Within GGA-PBEsol, gallium(III) antimonide (remark: doubtful: differences from other cells or methods may come from unequal k-meshes, smearings or other settings; without LO-TO splitting) is found to have a highest optical phonon frequency at Γ of 220 cm-1. Experiment gives it a highest zone-centre phonon of 226 cm⁻¹ (by Raman scattering, on a bulk sample).

MoIr5Si4 (P4/mmm) was studied in MACE-MPA-0 (machine-learned potential), where its lowest optical-branch frequency at the BZ center (negative for an imaginary mode) equals -55.69 cm-1.

Within r²SCAN, ZrTa6Nb2 (P-3m1) is found to have a mean atomic volume of 18.5 Å3/atom.

Within r²SCAN, a free-standing 2D crystal of WSnSeS3 is found to have a mean nearest-neighbour distance of 2.467 Å, a geometric thickness (center to center of the outermost atoms) of 3.251 Å, a unit-cell edge length a of 3.347 Å, a lattice constant b of 6.423 Å and an avg. NN distance at the Sn site (6 neighbors) of 2.718 Å.

Within GLLB-SC, Ga4Al3InAs6Sb2 (Cm) is found to have a theoretical minimum direct band gap of 0.714 eV.

Within r²SCAN, BaPdO3 (P63/mmc) is found to have a unit-cell edge length a of 5.703 Å, a unit cell dimension c of 5.258 Å, a theoretical density of 6.542 g/cc and a mean nearest-neighbour distance of 2.182 Å.

Within GGA-PBEsol, Mg4TiSnO8 (P-1) (-1.5% biaxial strain in (001), no Poisson relaxation) is found to have an energy relative to the unstrained structure of 6.235 meV/atom and an avg. in-plane stress (+ = tension) of -5.254 GPa.

Sr4PdCuZn2 (P-62m) was studied in HSE (remark: doubtful: it includes the strain energy of another functional's geometry), where its configurational energy (P-6m2 ordering taken as zero) equals 1.440 meV/atom.

Within r²SCAN, Li2Ba7Sn2P12O40 (P-1) is found to have a mean atomic volume of 14.6 Å3/atom.

A15 V3Pd (Pm-3n) (shear strain of +3.6% between the [110] and [001] directions) was studied in MACE-MPA-0 (machine-learned potential), where its energy relative to the unstrained structure equals 3.214 meV/atom and its σ_shear equals 2.074 GPa.

SiI3At (Pmn2_1) was studied in DD-r2SCANH, where its theoretical minimum direct band gap equals 4.424 eV.

Ti4NiGaN2 (P-6m2) was studied in rSCAN, where its N(E) within ~0.2 eV of E_F equals 0.693 states/eV per atom.

Within evGW0@r2SCAN, Ga2PAs (Cm) (ε_biax = +1% in the (010) plane) is found to have a theoretical minimum direct band gap of 2.111 eV. When GaP0.5As0.5 (alloy, F-43m) is measured, the smallest direct gap is 2.04 eV (polycrystal, 1e+17 carriers per cm³, 300 K, electroreflectance).

C2H7N3O2 (P-1) (ε_biax = +2.4% in the (010) plane) was studied in r2SCAN+D3(BJ), where its energy relative to the unstrained structure equals 0.720 meV/atom and its avg. in-plane stress (+ = tension) equals 0.618 GPa.

Within PET-OMat-S (machine-learned potential), V3IrN (Pm-3m) is found to have an arithmetic mean of the Voigt and Reuss shear moduli of 81.76 GPa, an E_Hill of 222.1 GPa, an elastic modulus C11 of 442.7 GPa, an elastic modulus C12 of 170.4 GPa, an elastic modulus C44 of 57.37 GPa and a ν_VRH of 0.358.

Within vdW-DF3-opt1, NaCl-type mercury(II) selenide is found to have a mean atomic volume of 23.3 Å3/atom. Experimentally, HgSe (F-43m) has a volume of 28.15 Å³/atom (diffraction).

Within PBEsol+SOC, Rb3MnO4 (I-42m) is found to have a largest atomic spin magnetic moment of 1.578 μ_B and a largest orbital moment magnitude on any atom of 0.034 μ_B.

Within HSE, Mg4PdAu2 (R-3m) is found to have a mean atomic volume of 18.8 Å3/atom.

Within GW (G0W0@HSE06), Mg2CdZnTe4 (Cm) is found to have a theoretical band gap of 2.93 eV.

Within r²SCAN, In2GaP3 (Immm) is found to have a N(E) within ~0.2 eV of E_F of 0.516 states/eV per atom.

Within GGA-PBEsol, CdPb4S4Se (R3m) (+2.25% uniaxial strain along [11-20]) is found to have a mean atomic volume of 25.1 Å3/atom.

Within r²SCAN, NaB6C (Amm2) is found to have a mean atomic volume of 8.0 Å3/atom.

Mg3Cd2HgSe6 (P3m1) was studied in SG4, where its heat of formation equals -0.77 eV atom⁻¹.

Hf2Zr2C2SeS (P-6m2) (P-6m2 order with 32% unlike pairs) was studied in r2SCAN-L, where its N(E) within ~0.4 eV of E_F equals 0.222 states/eV per atom.